| Compound | Space group | Case | lab value | Method | Remark | Mean atomic volume [Å³ per atom] |
|---|---|---|---|---|---|---|
| CCl₃F₃Si | C2/m, No. 12 | - | volume 21.24 Å³/atom (diffraction) | BEEF-vdW | - | 22.1 |
| ordered TiPtSi₀.₅Ge₀.₅ | P2₁/m, No. 11 | P = 8 GPa | - | r²SCAN | - | 14.6 |
| TeSe₃O₈ | Pm, No. 6 | uniaxially strained by -1% along [010] | - | r2SCAN+D3(BJ) | - | 14.2 |
| ordered Mg₀.₄Cd₀.₂Hg₀.₄Te | C222₁, No. 20 | - | - | PBEsol | - | 34.0 |
| BeGa2Te4 | I-4 | -1% biaxial strain in the (001) plane | - | PET-OMat-S (machine-learned potential) | - | 29.1 |
| Ni₅CdAs | P4/mmm, No. 123 | - | - | PBEsol | - | 12.6 |
| AuCu3Sn4 | P-3m1 | -0.5% uniaxial strain along [11-20] | - | r²SCAN | - | 19.6 |
| C₂As₂F₁₂N₂Te₄ | P2₁/c, No. 14 | P = 1 GPa | - | rVV10 | - | 17.6 |
| MnCu₄Hg₅ | P4/mmm, No. 123 | under biaxial strain of -2.4% in the (001) plane | - | MACE-MPA-0 (machine-learned potential) | - | 17.2 |
| FePt₃ | I4/mmm, No. 139 | under biaxial strain of -0.75% in the (001) plane | unstrained FePt3 (Pm-3m): volume 14.42 Å³/atom (diffraction) | PET-OMat-S (machine-learned potential) | - | 14.8 |
| CrMnAs₂ | Pmn2₁, No. 31 | under biaxial strain of -0.5% in the (100) plane | - | MACE-MPA-0 (machine-learned potential) | - | 15.0 |
| cubic Ag₃PO₄ | - | - | volume 13.68 Å³/atom (diffraction) | HSE06 | - | 13.9 |
| U2N2Te | I4/mmm | - | volume 19.73 Å³/atom (diffraction) | PET-OMat-S (machine-learned potential) | - | 19.0 |
| CaIrO3-type MgSiO₃ | - | P = 4.5 GPa | MgSiO3 (Pbca) at ambient pressure: volume 10.42 Å³/atom (diffraction) | HSE06 | - | 7.9 |
| NbSi₂O₆ | P3̄1m, No. 162 | uniaxially strained by +0.75% along [0001] | - | PET-MAD-S 1.6 (machine-learned potential) | - | 9.1 |
| SnGeSi4C4 | Cm | -2.4% biaxial strain in the (010) plane | - | PBEsol | - | 12.6 |
| TaWMoN₃ | R3, No. 146 | uniaxially strained by +1.5% along [0001] | - | PBEsol | - | 10.2 |
| InGa₂BSb₄ | R3m, No. 160 | - | - | HISS | - | 27.0 |
| ceria (CeO₂) | - | - | volume 13.20 Å³/atom (diffraction) | r²SCAN | - | 13.4 |
| Pt₂Al | Pnma, No. 62 | under biaxial strain of +1.2% in the (010) plane | - | r²SCAN | - | 14.8 |
| Pt₆GaSn | Fm3̄m, No. 225 | - | - | PET-MAD-S 1.6 (machine-learned potential) | - | 15.6 |
| LiCo₂IO₆ | R3, No. 146 | - | - | HSE06 | - | 9.7 |
| VSi | P2₁3, No. 198 | - | - | HSE06 | - | 12.9 |
| CaSc₂O₄ | Pnma, No. 62 | P = 5 GPa | CaSc2O4 (Pnma) at ambient pressure: volume 11.80 Å³/atom (diffraction) | PBEsol | - | 11.3 |
| C₂H₈ClNOGe | P1̄, No. 2 | P = 4.5 GPa | - | MACE-MPA-0+D3(BJ) (machine-learned potential) | - | 9.7 |
| Ta₅Mo | Cmmm, No. 65 | P = 16 GPa | - | EAM (force field) | - | 16.4 |
| LaGaO₃ | Pm3̄m, No. 221 | - | LaGaO3 (Pnma): volume 11.74 Å³/atom (diffraction) | PET-OMat-S (machine-learned potential) | - | 12.0 |
| Ta3Ni4 | I4/mmm | +0.8% biaxial strain in the (110) plane | - | PBEsol | - | 13.6 |
| GeBiSbTe₄ | P2₁/m, No. 11 | - | - | rev-vdW-DF2 | - | 31.9 |
| VMoSiC₃ | P3m1, No. 156 | - | - | PBEsol | - | 11.4 |
| Mn₄Co₈SnPb₃ | Pm3̄m, No. 221 | uniaxially strained by -0.8% along [001] | - | PBEsol | - | 13.3 |
| CdMnSe₂ | R3m, No. 160 | - | - | PBEsol | not the ground state | 26.3 |